Crystal, Space group, Method, Volume [Å³ per atom], lab value
LiRuGa₂, "Fm3̄m, no. 225", r²SCAN, 13.5, volume = 14.03 Å³/atom (diffraction)
ArSi₂O₄, "F4̄3m, no. 216", r²SCAN, 14.8, -
U3Ir2Si4, P-62m, r²SCAN, 19.2, -
La₃V₂N₇, "I4/mmm, no. 139", GGA-PBE, 13.0, -
Li7Zn10Al3, R3, r²SCAN, 14.1, -
RbNaCu2O4, Cmmm, r²SCAN+rVV10, 15.8, -
TaNbP2, Imm2, r²SCAN, 15.8, -
CsBaCl3, Cmcm, GGA-PBE, 39.7, -
CaHfGeO₅, "C2/c, no. 15", GGA-PBE, 13.7, -
LiMgB, "P6₃/mmc, no. 194", r²SCAN, 14.9, -
SrPdF₄, "I4/mcm, no. 140", GGA-PBE, 15.8, -
CsKRh₂Te₄, "R3̄m, no. 166", r²SCAN, 29.6, -